Computed values

| formula | symmetry | case | theory | result | measured |
|---|---|---|---|---|---|
| ordered MoS$_{1.5}$Se$_{0.5}$ | C2/m | - | r2SCAN+D3(BJ) | lattice constant a 25.66 Å; lattice constant b 3.201 Å; lattice parameter c 5.541 Å; ρ$_{calc}$ 5.476 g/cm³; nearest-neighbor distance averaged over all atoms 2.419 Å; angle between the a and c axes of the conventional cell 102.0 deg | - |
| ordered In$_{0.75}$Ga$_{0.25}$Se | P3m1 | $\mathrm{Si_{In}}$ (site 3 of 3), 8.33% Si doping | r2SCAN+D3(BJ) | lattice constant a 3.946 Å; lattice parameter c 16.68 Å; average bond length at the dopant site (4 nearest neighbors) 2.420 Å; relative change in volume per atom -0.793 % | - |
| ordered Si$_{0.5}$Ge$_{0.5}$ | Imm2 | $\mathrm{As_{Ge}}$, +1.2% (110) epitaxial strain, dopant fraction 1/16 | DFT-PBEsol | lattice constant a 3.900 Å; lattice constant b 3.963 Å; lattice parameter c 5.604 Å; average bond length at the dopant site (4 nearest neighbors) 2.447 Å; relative change in volume per atom -0.349 % | - |
| PtSSe | C2/m | - | PBE+D3(BJ) | lattice constant a 11.53 Å; lattice constant b 3.671 Å; lattice parameter c 6.343 Å | - |
| alpha-Sr$_{2}$VO$_{4}$ | - | $\mathrm{Bi_{V}}$, 1 out of 5 | DFT-r2SCAN | lattice constant a 3.914 Å; lattice parameter c 12.74 Å; average bond length at the dopant site (6 nearest neighbors) 2.225 Å; relative change in volume per atom 6.691 % | - |
| HfO$_{2}$ | - | (100) slab, ~8 Å thick | DFT-PBEsol | lattice constant a 5.018 Å; lattice constant b 5.040 Å; nearest-neighbor distance averaged over all atoms 1.989 Å; z$_{max}$ − z$_{min}$ of the atomic positions 7.248 Å | - |
| fcc Ni | - | - | DFT-PBE | lattice constant a 3.518 Å; ρ$_{calc}$ 8.950 g/cm³; nearest-neighbor distance averaged over all atoms 2.488 Å; minimum nearest-neighbour distance 2.488 Å | a = 3.5 Å (fcc), density 8.8 g/cm³ (fcc, 298 K) |
| MnAs$_{2}$O$_{6}$ | P$\bar{3}$1m | - | DFT-PBE | lattice constant a 4.906 Å; lattice parameter c 4.742 Å | a = 4.796, c = 4.692 Å (neutron powder diffraction) |